Relaxed structures from a DFT study of interstitial Mg in Sb2S3 (Pnma)

They can include metastable forms and reference structures, such as a clean host or a free molecule. Learned potentials proposed many of the starting structures, and made any amorphous part.

A periodic cell (MgS36Sb24), relaxed in DD-RSH-CAM:
61
Lattice="0 0 -11.2231 0 -11.4668 0 -11.522 0 0" pbc="T T T"
Sb -7.708 -10.218 -11.184
Sb -0.055 -10.155 -11.196
Sb -1.902 -6.768 -10.609
Sb -9.6 -6.78 -10.472
Sb -5.726 -6.821 -10.443
S -9.661 -1.397 -10.196
S -5.829 -1.442 -10.163
S -2.006 -1.395 -10.221
S -5.795 -9.105 -9.576
S -9.599 -9.064 -9.535
S -1.861 -8.933 -9.446
Sb -0.072 -2.611 -9.175
S -11.502 -5.915 -8.994
Sb -3.901 -2.535 -8.962
Sb -7.75 -2.561 -8.943
S -3.895 -6.199 -8.759
S -7.673 -6.211 -8.726
Mg -0.595 -7.675 -7.563
S -0.106 -0.703 -7.373
S -7.752 -0.583 -7.407
S -3.885 -0.569 -7.395
Sb -7.653 -8.181 -7.125
Sb -3.943 -8.175 -7.115
S -5.817 -3.454 -6.654
Sb -10.582 -9.692 -6.624
S -9.641 -3.538 -6.646
S -1.98 -3.493 -6.595
S -9.618 -7.295 -5.975
S -5.782 -7.073 -5.857
S -2.168 -7.112 -5.834
Sb -9.641 -1.276 -5.69
Sb -5.827 -1.207 -5.695
Sb -2.029 -1.234 -5.642
Sb -7.716 -4.584 -4.886
Sb -3.872 -4.564 -4.89
Sb -0.049 -4.576 -4.886
S -3.89 -10.034 -4.582
S -7.676 -9.992 -4.494
S -0.008 -10.179 -4.361
S -7.712 -2.319 -3.936
S -3.922 -2.297 -3.909
S -0.054 -2.342 -3.901
Sb -2.031 -8.897 -3.357
Sb -5.768 -8.926 -3.252
Sb -9.504 -8.903 -3.118
S -9.633 -5.163 -3.126
S -5.819 -5.188 -3.11
S -1.972 -5.146 -3.123
S -1.942 -10.853 -1.762
S -9.651 -10.903 -1.682
S -5.729 -10.922 -1.723
Sb -9.593 -3.117 -1.7
Sb -1.995 -3.084 -1.713
Sb -5.805 -3.192 -1.632
S -7.7 -8.063 -1.125
S -3.846 -7.983 -1.035
S -0.024 -7.933 -1.019
S -7.731 -4.225 -0.357
S -3.863 -4.207 -0.371
S -0.041 -4.108 -0.43
Sb -3.893 -10.226 -0.065

A periodic cell (MgS36Sb24), relaxed in HSE06:
61
Lattice="0 0 -11.2231 0 -11.4668 0 -11.522 0 0" pbc="T T T"
Sb -7.649 -10.215 -11.172
Sb -3.778 -10.155 -11.204
Sb -1.939 -6.772 -10.618
Sb -5.748 -6.771 -10.486
Sb -9.628 -6.827 -10.421
S -9.583 -1.431 -10.159
S -5.753 -1.411 -10.189
S -1.888 -1.388 -10.216
S -9.556 -9.113 -9.567
S -5.739 -9.052 -9.567
S -1.972 -8.924 -9.459
Sb -3.805 -2.598 -9.154
S -3.872 -5.93 -8.993
Sb -11.501 -2.521 -8.961
Sb -7.661 -2.558 -8.945
S -11.458 -6.206 -8.748
S -7.655 -6.22 -8.728
Mg -3.244 -7.711 -7.583
S -3.752 -0.7 -7.368
S -11.495 -0.564 -7.391
S -7.63 -0.585 -7.408
Sb -11.393 -8.185 -7.121
Sb -7.668 -8.186 -7.13
S -9.546 -3.453 -6.659
Sb -4.794 -9.662 -6.603
S -5.715 -3.531 -6.649
S -1.846 -3.49 -6.589
S -5.74 -7.266 -5.945
S -9.54 -7.085 -5.873
S -1.665 -7.147 -5.854
Sb -5.734 -1.277 -5.696
Sb -9.554 -1.213 -5.696
Sb -1.828 -1.232 -5.636
Sb -11.478 -4.561 -4.886
Sb -7.635 -4.581 -4.883
Sb -3.782 -4.574 -4.891
S -11.504 -10.029 -4.58
S -7.729 -10.006 -4.465
S -3.867 -10.178 -4.359
S -11.441 -2.299 -3.911
S -7.651 -2.32 -3.937
S -3.784 -2.346 -3.903
Sb -1.839 -8.887 -3.359
Sb -9.625 -8.928 -3.262
Sb -5.913 -8.904 -3.097
S -9.524 -5.175 -3.112
S -5.71 -5.161 -3.129
S -1.854 -5.151 -3.126
S -1.897 -10.845 -1.777
S -9.639 -10.917 -1.722
S -5.705 -10.902 -1.674
Sb -5.729 -3.121 -1.701
Sb -1.805 -3.097 -1.711
Sb -9.521 -3.186 -1.629
S -7.676 -8.072 -1.127
S -11.52 -7.981 -1.034
S -3.798 -7.933 -1.025
S -11.447 -4.214 -0.374
S -7.588 -4.217 -0.362
S -3.754 -4.103 -0.429
Sb -11.469 -10.228 -0.08

A periodic cell (MgS36Sb24), relaxed in DD-RSH-CAM:
61
Lattice="0 0 -11.2231 0 -11.4668 0 -11.522 0 0" pbc="T T T"
Sb -7.651 -10.219 -11.172
Sb -3.779 -10.155 -11.202
Sb -1.935 -6.768 -10.618
Sb -5.748 -6.77 -10.491
Sb -9.627 -6.826 -10.421
S -9.584 -1.43 -10.162
S -5.756 -1.408 -10.194
S -1.888 -1.385 -10.22
S -9.557 -9.115 -9.562
S -5.737 -9.053 -9.566
S -1.973 -8.923 -9.457
Sb -3.806 -2.602 -9.163
S -3.871 -5.925 -8.994
Sb -11.502 -2.525 -8.964
Sb -7.662 -2.563 -8.947
S -11.46 -6.203 -8.745
S -7.653 -6.218 -8.726
Mg -3.247 -7.704 -7.585
S -3.753 -0.7 -7.368
S -11.495 -0.564 -7.392
S -7.63 -0.585 -7.411
Sb -11.395 -8.189 -7.119
Sb -7.663 -8.189 -7.127
S -9.545 -3.457 -6.66
Sb -4.79 -9.668 -6.609
S -5.717 -3.536 -6.65
S -1.846 -3.492 -6.588
S -5.733 -7.264 -5.944
S -9.54 -7.085 -5.869
S -1.672 -7.148 -5.852
Sb -5.735 -1.277 -5.695
Sb -9.554 -1.212 -5.697
Sb -1.827 -1.23 -5.634
Sb -11.477 -4.565 -4.886
Sb -7.634 -4.584 -4.885
Sb -3.782 -4.577 -4.891
S -11.504 -10.03 -4.584
S -7.729 -10.005 -4.47
S -3.87 -10.183 -4.358
S -11.441 -2.297 -3.909
S -7.652 -2.319 -3.935
S -3.783 -2.345 -3.9
Sb -1.841 -8.885 -3.361
Sb -9.625 -8.924 -3.264
Sb -5.91 -8.901 -3.099
S -9.524 -5.176 -3.109
S -5.709 -5.162 -3.126
S -1.855 -5.153 -3.123
S -1.897 -10.847 -1.778
S -9.638 -10.918 -1.723
S -5.706 -10.903 -1.674
Sb -5.729 -3.116 -1.701
Sb -1.804 -3.093 -1.712
Sb -9.52 -3.184 -1.627
S -7.678 -8.069 -1.126
S -11.519 -7.977 -1.034
S -3.798 -7.931 -1.027
S -11.447 -4.216 -0.37
S -7.588 -4.219 -0.358
S -3.754 -4.102 -0.425
Sb -11.47 -10.228 -0.076

A periodic cell (MgS36Sb24), relaxed in r2SCAN+rVV10:
61
Lattice="0 0 -11.2231 0 -11.4668 0 -11.522 0 0" pbc="T T T"
Sb -7.657 -10.235 -11.181
Sb -3.786 -10.17 -11.21
Sb -1.917 -6.754 -10.603
Sb -5.756 -6.761 -10.494
Sb -9.622 -6.816 -10.417
S -9.586 -1.426 -10.175
S -5.756 -1.402 -10.206
S -1.886 -1.374 -10.236
S -5.735 -9.06 -9.561
S -9.563 -9.122 -9.541
S -1.98 -8.935 -9.443
Sb -3.802 -2.635 -9.194
S -3.869 -5.903 -8.972
Sb -7.661 -2.585 -8.956
Sb -11.504 -2.545 -8.972
S -11.469 -6.186 -8.719
S -7.653 -6.199 -8.704
Mg -3.254 -7.691 -7.573
S -3.754 -0.693 -7.386
S -7.633 -0.57 -7.43
S -11.494 -0.542 -7.411
Sb -11.401 -8.215 -7.103
Sb -7.646 -8.212 -7.113
S -5.723 -3.553 -6.66
S -9.546 -3.463 -6.666
Sb -4.774 -9.7 -6.639
S -1.847 -3.496 -6.599
S -5.707 -7.248 -5.944
S -9.538 -7.082 -5.86
S -1.684 -7.145 -5.832
Sb -5.738 -1.271 -5.696
Sb -9.553 -1.192 -5.701
Sb -1.824 -1.215 -5.637
Sb -11.477 -4.58 -4.88
Sb -7.632 -4.6 -4.883
Sb -3.779 -4.591 -4.887
S -11.508 -10.031 -4.598
S -7.731 -10.001 -4.487
S -3.865 -10.187 -4.362
S -11.442 -2.286 -3.895
S -7.655 -2.313 -3.921
S -3.784 -2.336 -3.887
Sb -1.84 -8.857 -3.357
Sb -9.625 -8.901 -3.275
Sb -5.887 -8.881 -3.119
S -9.531 -5.2 -3.087
S -5.708 -5.178 -3.106
S -1.857 -5.168 -3.098
S -1.893 -10.865 -1.793
S -9.633 -10.931 -1.741
S -5.722 -10.92 -1.702
Sb -5.74 -3.093 -1.698
Sb -1.802 -3.065 -1.71
Sb -9.523 -3.171 -1.619
S -7.683 -8.05 -1.125
S -11.514 -7.967 -1.042
S -3.802 -7.925 -1.044
S -11.451 -4.221 -0.353
S -3.756 -4.109 -0.422
S -7.589 -4.233 -0.343
Sb -11.474 -10.234 -0.065
